Simulation summary

## ordered Ba0.5Sr0.5ZrO3 (P4/mmm)
GGA-PBE results
remark: doubtful: it includes the strain energy of another functional's geometry
formation enthalpy: -3.24 eV per atom

## TaAl (P4/mmm)
SCAN results
remark: without LO-TO splitting
highest phonon wavenumber at q = 0 (without LO–TO splitting): 289 cm⁻¹

## ordered In0.75Al0.25P (P3m1)
r2SCAN+rVV10 results
volume: 24.1 Å³ per atom

## MgCu4Sn (F-43m), under 16 GPa pressure
GGA-PBEsol results
calculated band gap Eg: 0.00 eV

## zinc-blende ZnS (F-43m)
GGA-PBEsol results
remark: without LO-TO splitting
highest phonon wavenumber at q = 0 (without LO–TO splitting): 280 cm⁻¹
experiment: highest zone-centre phonon 276.9 cm⁻¹ (inelastic neutron scattering at room temperature)

## LaLi (Pm-3m), constrained to the LaMg lattice
GGA-PBEsol results
mean nearest-neighbor separation: 3.382 Å
average Li-site bond length (8 nearest neighbors): 3.382 Å

## PbSnS2, two-dimensional structure
WC results
calculated direct gap Eg,dir: 1.420 eV

## ScYAl2O6 (P-3m1), ε_biax = -1% in the (0001) plane
GGA-PBE results
electron band mass: 0.42 m0

## β-Si3N4 (P63/m), -2.4% biaxial strain in the (0001) plane
HSE06@PBE results
calculated direct gap Eg,dir: 5.683 eV
experiment: unstrained Si3N4 (γ, spinel, Fd-3m): band gap 5.05 eV (direct)

## RbGd2Au3Te5 (Cmcm)
PBE+U results
volume: 34.1 Å³ per atom

## ordered InP0.5As0.25Sb0.25 (P-4m2), ε_biax = +0.75% in the (001) plane
PBE+D3(BJ) results
lowest Γ-point phonon frequency excluding acoustic modes (imaginary reported as negative): 51.95 cm⁻¹

## Al2PBi (R3m)
GGA-PBEsol results
remark: doubtful
electronic density of states near the Fermi level (within about 0.2 eV): 0.054 states/eV per atom